Computed values

## B1 lithium hydride
LDA results
volume: 7.5 Å³ per atom
experimental value: volume 8.16 Å³/atom (diffraction)

## Ag2Sc (I4/mmm)
PBE results
lattice constant a: 3.566 Å
lattice constant c: 8.974 Å
experimental value: a = 3.519, c = 8.992 Å (MoSi2 type)

## K2NiF4-type distrontium ruthenate
r2SCAN results
energy of formation: -2.36 eV per atom

## Bi4Si3O12 (I-43d)
HSE06+D3 results
static permittivity: 15.2
experimental value: static permittivity 13.7 (eulytite, single crystal, 298 K)

## Ag (Fm-3m)
r²SCANh results
lattice constant a: 4.109 Å
experimental value: a = 4.09 Å (fcc)

## hexagonal zinc sulphide, at the r2SCAN+D4 geometry
r2SCAN results
electronic permittivity: 5.38
experimental value: ZnS (phase not stated): electronic permittivity 5

## LaOs2 (P63/mmc)
PBE0 results
lattice constant a: 5.288 Å
lattice constant c: 9.413 Å
experimental value: a = 5.419, c = 9.083 Å (MgZn2 type (C14))

## rock-salt sodium iodide
HSE06 results
lattice constant a: 6.494 Å
experimental value: a = 6.473 Å (rocksalt, 298 K)

## Pb3Bi(PO4)3 (Cc), on the r2SCAN structure
G₀W₀@PBE results
computed band gap: 5.75 eV

## europium(II) oxide (Fm-3m)
PBEsol results
spin moment of Eu: 6.50 μB
experimental value: ordered moment 6.9 μB (rock salt, for Eu)

## hexagonal nickel monosulfide
PBEsol results
net moment: 0.00 μB per atom

## rock-salt strontium sulphide
HSE06+D3 results
lattice constant a: 5.941 Å
experimental value: a = 6.01 Å (rock salt)

## half-Heusler HfPdSn (F-43m)
revPBE results
volume: 21.8 Å³ per atom
experimental value: volume 20.83 Å³/atom (diffraction)

## arsenic(III) iodide (R-3)
r²SCAN0 results
lattice constant a: 7.412 Å
lattice constant c: 22.270 Å
experimental value: a = 7.187 Å (BiI3 type)

## BiEuO9W2 (Pnma)
r²SCAN+D3 results
volume: 13.9 Å³ per atom
experimental value: volume 13.99 Å³/atom (293 K, diffraction)

## Cl5Pb2Rb (P2_1/c), lattice parameters and atomic positions from r2SCAN+rVV10
B3LYP results
computed least direct gap: 5.13 eV
experimental value: band gap 4.83 eV (monoclinic)

## EuKS4Si (P2_1)
PBE+D3 results
lattice constant a: 6.478 Å
lattice constant b: 6.488 Å
lattice constant c: 8.579 Å
cell angle β: 108.39 degrees

## Ca3Cr2Si3O12 (Ia-3d)
vdW-DF2 results
elastic constant C33: 270 GPa
elastic constant C44: 77.1 GPa
elastic constant C66: 77.1 GPa
experimental value: C44 84 GPa (uvarovite, garnet, single crystal, 298 K)

## CoSc2 (I4/mcm)
PBE+D3 results
spin moment of Sc: 0.00 μB
spin moment of Co: 0.00 μB

## MnI2 (P-3m1), on the r2SCAN+U+rVV10 structure
r²SCAN0 results
computed least direct gap: 4.82 eV
experimental value: MnI2 (P-3m1): band gap 4.4 eV (film, 1 layer, scanning tunnelling microscopy and spectroscopy)

## rutile stannic oxide
PBE+D3 results
isotropic shear modulus: 85.7 GPa
isotropic Young's modulus: 222 GPa
isotropic Poisson's ratio: 0.296
elastic constant C11: 219 GPa
elastic constant C12: 154 GPa
elastic constant C13: 135 GPa
experimental value: shear modulus 98 GPa (polycrystal, 293 K), Young's modulus 263 GPa (298 K), Poisson's ratio 0.29 (single crystal, Voigt-Reuss-Hill average of ultrasonic elastic constants), C11 261.7 GPa (cassiterite (rutile structure), 298 K), C12 177.2 GPa (single crystal), C13 156 GPa (single crystal, ultrasonic pulse superposition)

## EuZnGeS4 (Fddd)
PBE results
lattice constant a: 12.274 Å
lattice constant b: 20.475 Å
lattice constant c: 20.523 Å
experimental value: a = 12.234, b = 20.398, c = 20.682 Å (296 K, diffraction, on the paper's own axes)

## CaNb2O6 (Pbcn)
PBEsol results
energy of formation: -2.94 eV per atom
experimental value: formation enthalpy -2664 kJ/mol, or -3.068 eV/atom (powder, 298.15 K)

## indium(I) iodide (Cmcm)
HSE06 results
volume: 38.6 Å³ per atom
experimental value: volume 37.20 Å³/atom (diffraction)